monoclinic Cs$_{2}$TiVF$_{6}$ (space group C2/m) was studied in r²SCAN+U, where its ΔE$_{f}$ equals -3.09 eV atom⁻¹. Within r²SCAN+U, monoclinic Pt$_{2}$CrO$_{6}$ (space group P2$_{1}$/c) is found to have a net magnetization of 0.22 Bohr magnetons per atom. Within r²SCAN+U, monoclinic CsCrBr$_{2}$Cl (space group Cc) is found to have an average volume per atom of 31.1 Å^3/atom. Within r²SCAN+rVV10, PdGeO3 (space group Pmma) is found to have an average volume per atom of 12.4 Å^3/atom. Within r2SCAN, tetragonal Cs$_{3}$Pb$_{2}$F$_{11}$ (space group I4/mmm) is found to have an average volume per atom of 22.5 Å^3/atom. Within HSE06, Bi2MnTe4 (space group R-3m) is found to have a calculated bandgap energy of 1.37 eV. In the lab, Bi2MnTe4 (R-3m) shows a band gap of 0.17 eV (single crystal, 30 K, infrared interband onset). tetragonal Cs$_{6}$SnI$_{2}$ (space group P4/mnc) was studied in PBE, where its net magnetization equals 0.00 Bohr magnetons per atom. Within r2SCAN, tetragonal RhPd$_{2}$Be$_{3}$ (space group P4/mmm) is found to have a shear modulus G of 104 GPa and a tensile modulus of 264 GPa.